Simulation summary

compound	space group	system	measured	functional	remark	result
BaCoGa₄	#51	-	-	DFT-HSE06	-	DOS within ~0.4 eV of E_F 0.341 states/eV per atom
La₈Ir₃Te₄Se	#166	La_Ir×, cell size N_atoms = 32	-	DFT-HSE06	-	DOS within ~0.4 eV of E_F 0.570 states/eV per atom
Sr₆In₂NF	#225	Sn_In, 1 out of 8	-	rev-vdW-DF2	doubtful	DOS within ~0.4 eV of E_F 0.597 states/eV per atom
YNbSn	#129	V_Sn×, cell size N_atoms = 24	-	SCAN+rVV10	-	DOS within ~0.4 eV of E_F 0.879 states/eV per atom
LaZr₂Ga₂	#139	Laᵢ×, cell size N_atoms = 25	-	WC	-	DOS within ~0.4 eV of E_F 0.945 states/eV per atom
ordered SnSi₂.₅Ge₀.₅C₃	#1	-	-	DFT (LDA)	-	DOS within ~0.4 eV of E_F 0.090 states/eV per atom
Ru₃CoNi₂Al₆	#38	-	-	DFT-PBEsol	doubtful	DOS within ~0.4 eV of E_F 0.467 states/eV per atom
Sc₄C₂Bi	#166	W_Sc (site 2 of 2), doped with 25% tungsten	-	r²SCAN+SOC	-	DOS within ~0.4 eV of E_F 0.563 states/eV per atom
La₂Au₄GaGe₃	#115	Si_Ga, 1 out of 4	-	HSEsol	-	DOS within ~0.4 eV of E_F 0.285 states/eV per atom
RuIr₆Ga	#123	Zn_Ga, 1 out of 4	-	DFT-HSE06	-	DOS within ~0.4 eV of E_F 0.473 states/eV per atom
Ni₂H	#164	V_H×, cell size N_atoms = 27	-	r²SCAN+rVV10	-	DOS within ~0.4 eV of E_F 1.050 states/eV per atom; degree of spin polarisation around E_F -63.50 %; net magnetic moment of the simulation cell (spin only) 7.65 Bohr magnetons; highest spin moment of any atom 0.585 Bohr magnetons
rhombohedral LaFeO₃	#167	-	LaFeO3 (orthorhombic perovskite, Pnma): ordered moment = 4.6 μB (for Fe)	DFT-HSE06	-	DOS within ~0.4 eV of E_F 0.000 states/eV per atom; highest spin moment of any atom 4.189 Bohr magnetons
VPdS₂	#187	Vac_V×, cell size N_atoms = 36	-	DFT-HSE06	-	DOS within ~0.4 eV of E_F 0.337 states/eV per atom
Hf₄NiGe	#97	-	-	DFT-r2SCAN	-	DOS within ~0.4 eV of E_F 0.999 states/eV per atom
HfTa₂Nb₂C₅	#166	V_Hf×, cell size N_atoms = 40	-	DFT-PBEsol	-	DOS within ~0.4 eV of E_F 0.318 states/eV per atom
G-phase MnAl₁₂	-	Mn-site vanadium, 1 out of 4	-	DFT (LDA)	-	DOS within ~0.4 eV of E_F 0.350 states/eV per atom
Ca5Ge3O	Fmmm	In substituting for Ge (site 3 of 3), 1 in 12	-	DFT-r2SCAN	-	DOS within ~0.4 eV of E_F 0.489 states/eV per atom
β-Ti3Au	Pm-3n	Sc substituting for Au, 1 in 8	-	N12	-	DOS within ~0.4 eV of E_F 1.286 states/eV per atom
La₂Rh₃ZnSi₄	#115	-	-	DFT (LDA)	-	DOS within ~0.4 eV of E_F 0.633 states/eV per atom
ordered TaW₁.₅Mo₀.₅N₃	#8	-	-	MS0	-	DOS within ~0.4 eV of E_F 0.446 states/eV per atom
RhInBi	F-43m	Ir substituting for Rh, 1 in 8	-	DFT (LDA)	-	DOS within ~0.4 eV of E_F 0.460 states/eV per atom
PdNi₃Se₆	#146	V_Ni× (site 3 of 3), cell size N_atoms = 30	-	r²SCAN+rVV10	-	DOS within ~0.4 eV of E_F 0.555 states/eV per atom
ordered W₀.₅Mo₀.₅STe	#11	Sc_Mo, 1 out of 4	-	rVV10	-	DOS within ~0.4 eV of E_F 0.417 states/eV per atom
TiAlV2C4	P-1	-	-	DFT-HSE06	-	DOS within ~0.4 eV of E_F 0.238 states/eV per atom